{"compound": "Cu1 Ir1 Rh1 Ti1", "space_group": "F-43m", "method": "rMS-RPBEl", "mean atomic volume [Å³ per atom]": 13.7}
{"compound": "Ta3Cr", "space_group": "Immm", "method": "MACE-MPA-0 (machine-learned potential)", "remark": "without LO-TO splitting", "ω_max(Γ) [cm⁻¹]": 230}
{"compound": "strontium yttrium oxide", "space_group": "Cmcm", "system": "on the lattice of SrSc2O4", "method": "HSE06", "calculated bandgap [eV]": 4.58, "lab value": "unstrained SrY2O4 (Pnma): band gap = 6.1 eV (vacuum-ultraviolet reflectance)"}
{"compound": "Al2 P1 Sb1", "space_group": "Pmc2_1", "method": "PBEsol+D3(BJ)", "mean atomic volume [Å³ per atom]": 23.8}